Calculations on HgPbMg2Se4 in P3m1 (2 + 2 superlattice) with MS2 yield a formation energy from the elements of -0.76 eV atom⁻¹.
Calculations on a nanosheet of NbS2 (bilayer, one layer rotated by 180°, S directly above S) with rev-vdW-DF2 yield a DOS within ~0.2 eV of E_F of 0.902 states/eV per atom and an interlayer binding energy E_b of the two sheets of 0.270 J/m2.
Calculations on a sheet of WTe2 (two layers, turned 180°, Te over W) with rev-vdW-DF2 yield an electron affinity of 3.85 eV.
With r2SCAN, we obtain for AlGa3P2SbAs in Cm, monoclinic (superlattice with 1/1 periodicity) a mean separation ⟨d⟩ between antimony and its 4 closest neighbors of 2.572 angstrom and a mean separation ⟨d⟩ between arsenic and its 4 closest neighbors of 2.464 angstrom.
With SevenNet-l3i5 (machine-learned potential), we obtain for SnSi2GeO8 in P-4m2, tetragonal (superlattice with 1/1 periodicity) a formation energy from the elements of -2.05 eV atom⁻¹.
Calculations on Sn2CuPd in Pmma, orthorhombic with r2SCAN yield a calculated energy gap of 0.00 eV.
Calculations on a nanosheet of Bi2S3 (parallel-stacked bilayer, S on top of Bi) with SCAN yield a calculated energy gap of 1.11 eV.
Calculations on a nanosheet of Tl2O (bilayer, one layer rotated by 180°, Tl directly above Tl) with SCAN yield a valence band maximum below the vacuum level of 4.86 eV.
Calculations on CrMo in Cmmm (1 + 1 superlattice) with PBEsol yield a V/N of 13.4 Å³ per atom.
Experimentally, TaYO4 (P2/c) has a formation enthalpy of -2067 kJ/mol (M' monoclinic, powder, 298 K, oxide melt solution calorimetry with literature oxide enthalpies). Calculations on M'-TaYO4 with WC (remark: doubtful: it includes the strain energy of another functional's geometry) yield a formation energy from the elements of -3.34 eV atom⁻¹.
Calculations on IrNiY in Pma2, orthorhombic (superlattice with 2/2 periodicity) with PET-OMat-S (machine-learned potential) yield a V/N of 16.7 Å³ per atom.
With r2SCAN, we obtain for Co8RuPd in P2/m, monoclinic (superlattice with 1/1 periodicity) a calculated energy gap of 0.00 eV.
Calculations on a nanosheet of FeBr2 (parallel-stacked bilayer, Br on top of Fe) with r2SCAN+rVV10 yield a DOS within ~0.2 eV of E_F of 0.838 states/eV per atom, a spin polarization near E_F of -100 %, a maximum atom-resolved spin moment of 3.579 Bohr magnetons and an interlayer binding energy E_b of the two sheets of 0.208 J/m2.
With PET-OMAD-S (machine-learned potential), we obtain for Pb2CSi in P-4m2, tetragonal a bulk modulus B of 62 GPa.
With rev-vdW-DF2, we obtain for a nanosheet of SnSTe a formation energy from the elements of -0.13 eV atom⁻¹.
Calculations on Ni4SbPAs2 in Pmm2, orthorhombic (superlattice with 1/1 periodicity) with PET-OMat-S (machine-learned potential) yield a V/N of 14.8 Å³ per atom.
With PET-OMat-S+D3(BJ) (machine-learned potential), we obtain for WSeS in P-3m1, trigonal (superlattice with 2/2 periodicity) a V/N of 18.8 Å³ per atom.
With RPBE, we obtain for NbTaAsP in Pmm2, orthorhombic (superlattice with 4/4 periodicity) a DOS within ~0.4 eV of E_F of 0.269 states/eV per atom.
With LDA, we obtain for WSiGe in Cmme (2 + 2 superlattice) a V/N of 13.9 Å³ per atom.
With PBEsol, we obtain for Ga3InAs2P2 in Pm, monoclinic (superlattice with 2/2 periodicity) a mean separation ⟨d⟩ between arsenic and its 4 closest neighbors of 2.473 angstrom and a mean separation ⟨d⟩ between phosphorus and its 4 closest neighbors of 2.429 angstrom.
With PBE, we obtain for Ta2NbCrP4 in Pmm2 (1 + 1 superlattice) a calculated energy gap of 0.00 eV.
With r2SCAN, we obtain for PdCuAu in P2/m, monoclinic (superlattice with 1/1 periodicity) a V/N of 14.8 Å³ per atom.
With PBEsol, we obtain for GaIn2As2Sb in P3m1, trigonal a formation energy from the elements of -0.17 eV atom⁻¹.
With Stillinger-Weber (force field), we obtain for HgZnS2 in P3m1, trigonal a C44 of 22.92 GPa and a frequency of the highest optical mode at Γ in the computed cell of 449.5 cm⁻¹.
Calculations on a sheet of GeSb2Te4 with rev-vdW-DF2 yield a formation energy from the elements of -0.06 eV atom⁻¹.
Calculations on a nanosheet of WS2 with PBE+D3(BJ) yield an electron affinity of 3.73 eV.
Calculations on TiNbRu4Al2 in P4/mmm (2 + 2 superlattice) with PBE yield a formation energy from the elements of -0.66 eV atom⁻¹.
With PBEsol, we obtain for Ga2SbBi in R3m, rhombohedral a formation energy from the elements of -0.03 eV atom⁻¹.
Calculations on FeW in Pm-3m (1 + 1 superlattice) with PBEsol yield a bulk modulus B of 275 GPa.
With PBE+D3(BJ), we obtain for a nanosheet of GaInSSe (bilayer, parallel stacking, S above a hollow site) (remark: doubtful) a valence band maximum below the vacuum level of 5.26 eV.
With r2SCAN+rVV10, we obtain for a nanosheet of C (bilayer, parallel stacking, C above a hollow site) (remark: doubtful) a vacuum work function of 4.32 eV.
Calculations on SnTaSr2O6 in P4/mmm, tetragonal with LDA yield a calculated energy gap of 0.00 eV.